Simulation summary

| Formula | Symmetry | System | Theory | Remark | Result | experimental value |
|---|---|---|---|---|---|---|
| TaRuN2 | P-6m2 | - | PET-OMat-S (machine-learned potential) | - | formation energy -0.15 eV per atom | - |
| Cu1 Ti1 | P-6m2, #187 | biaxially strained by -2.4% in the (0001) plane | PBEsol | - | lattice constant a 2.591 Å; lattice constant c 4.592 Å; density 6.928 g/cm³; mean distance to the nearest neighbour 2.591 Å; shortest distance from Cu to its first shell of neighbours 2.591 Å; longest distance from Cu to its first shell of neighbours 2.740 Å | unstrained Cu1 Ti1 (amorphous): density = 6.25 g/cm³ |
| orthorhombic MgSiN2 | Pna21 | +1% biaxial strain in the (010) plane | HSE06+D4 | - | computed band gap 5.39 eV | unstrained MgSiN2 (wurtzite-type superstructure, orthorhombic, Pna21): band gap = 5.6 eV (powder, X-ray absorption and emission spectroscopy) |
| ordered AlP<sub>0.5</sub>As<sub>0.5</sub> | P3m1, #156 | at p = 0.5 GPa | HSE06@PBE | - | computed band gap 2.31 eV | - |
| Pb2 S3 Sn1 | I4/mmm, #139 | uniaxial strain ∥ [001]: -0.75% | PBE | - | volume 26.3 Å³ per atom | - |
| La2AlGaO6 | R-3 | at 5 GPa | PBEsol | doubtful | hole mass (harmonic mean over directions) 1.597 m_e | - |
| ordered Ge<sub>0.5</sub>Si<sub>2.5</sub>N<sub>4</sub> | Pm, #6 | uniaxial strain ∥ [010]: -3% | PBE | - | longest distance from N to its first shell of neighbours 1.841 Å; mean transverse strain 0.541 % | - |
| B1 Ga1 P2 | R3m, #160 | uniaxial strain ∥ [0001]: -0.5% | HSE06@PBE | - | computed smallest direct gap 2.083 eV | - |